formula & space group & system & lab value & theory & volume [A^3/atom] \\
\hline
YNbO4 & P2/c & - & YNbO4 (C2/c): volume 12.22 Å³/atom (diffraction) & SOGGA11 & 13 \\
trigonal Br$_6$LuRbZn & P312 & - & - & HSE & 37 \\
tetragonal CuLi$_2$RbSe$_2$ & I4mm & - & - & PET-MAD-S 1.6 (machine-learned potential) & 25 \\
Al3PAsSb & P3m1 & - & - & r2SCAN+SOC & 24 \\
trigonal MgS$_2$SeZn$_2$ & P3m1 & (0001) in-plane biaxial strain of +1% & - & GGA-PBEsol & 22 \\
monoclinic AgBSe$_2$ & Cc & pressurized to 4 GPa & - & r²SCAN & 20 \\
rhombohedral InS$_2$Sc & R$\bar{3}$m & (0001) in-plane biaxial strain of -1.5% & - & GGA-PBEsol & 21 \\
trigonal As$_2$Lu$_3$S & P$\bar{3}$m1 & - & - & r²SCAN & 22 \\